First-principles data

Compound, Space group, Case, experiment, Theory, Result
VNbMoP3, R3, -, -, PET-MAD-S 1.6 (machine-learned potential), V/N 14.5 Å³ per atom
Li1 Pd1 Sn1 Y1, F4̄3m, -, -, DFT-PBEsol, lowest q = 0 optical phonon frequency ν_opt (minus sign if imaginary) 131.4 cm-1; Δn (ne − no) 0.000
Cu1 Hf1 Mo1 Zr1, F4̄3m, -, -, PET-OMat-S (machine-learned potential), heat of formation -0.10 eV atom⁻¹
As1 Cu1 Ga2 Se2, I4̄m2, -, -, DFT-r2SCAN, V/N 22.2 Å³ per atom
Cl1 F1 Ge1, Pnma, -, -, vdW-DF, calculated band gap Eg 2.97 eV
Na1 O2 Y1, P6₃/mmc, +1% uniaxial strain parallel to [112̄0], -, TM, calculated band gap Eg 3.80 eV
delta-HfN, -, -, "HfN (Fm-3m): plasma energy = 8.01 eV (film, 295 K, Drude-Lorentz fit to published optical spectra)", r2SCAN+SOC, DOS within ~0.2 eV of EF 0.290 states/eV per atom; avg. Fermi velocity vF 11.05 10⁵ m/s; unscreened plasma energy averaged over polarisation directions 9.203 eV; orientationally averaged ρλ figure of merit 6.769 10⁻¹⁶ Ω m²
C1 N1 Ta2 V2, P3̄m1, -, -, vdW-DF3-opt1, V/N 12.1 Å³ per atom
Cu3 Ir4 Pb2, P3̄m1, -, -, HISS, V/N 15.1 Å³ per atom
FeIr4, R-3m, -, -, SevenNet-l3i5 (machine-learned potential), lowest q = 0 optical phonon frequency ν_opt (minus sign if imaginary) 43.11 cm-1
C5 Si2 Ta2 Zr1, P3m1, in the unit cell of Ta₂TiSi₂C₅, -, r2SCAN+SOC, DOS within ~0.2 eV of EF 0.312 states/eV per atom
Ag1 Al4 La2 Zn3, P4̄m2, -, -, DFT-PBEsol, V/N 19.7 Å³ per atom